compound	space group	system	method	result	measured
hexagonal ZrO	-	-	SevenNet-0 (machine-learned potential)	lowest zone-center optical phonon frequency (negative if imaginary) 108.1 cm-1	-
HgZn3S2Se2	Pmm2, no. 25	-	r²SCAN	CBM effective mass 0.12 m_0	-
TaCuGeSi	P4/nmm, no. 129	-	MS-B86bl	E_f -0.2 eV per atom	-
HfTi3P2	I4mm	-	PBEsol+SOC	average DOS within approximately ±0.2 eV of the Fermi level 0.562 states/eV per atom	-
Cd4HgSSe4	R3m, no. 160	(0001) biaxial strain, ε = -0.8%	HSE06	cell parameter a 4.278 Å; cell length c 53.18 Å; mass per unit volume 5.899 g cm⁻³; average distance from each atom to its closest neighbor 2.620 Å; smallest first-neighbour distance of cadmium 2.550 Å; longest Cd bond length in the first coordination shell 2.661 Å	-
TiRuAu2	P4/mmm	-	LDA	E_f -0.3 eV per atom	-
Zn3V2O8	P-1, no. 2	-	r²SCAN	theoretical lowest direct band-gap energy E_dir 2.950 eV	Zn3V2O8 (Cmce): band gap 2.96 eV (powder, UV-vis absorption edge with integrating sphere)
Rb2SeCl4IBr	I4mm	+2.25% shear strain between [100] and [001]	HSE06	theoretical lowest direct band-gap energy E_dir 2.772 eV	-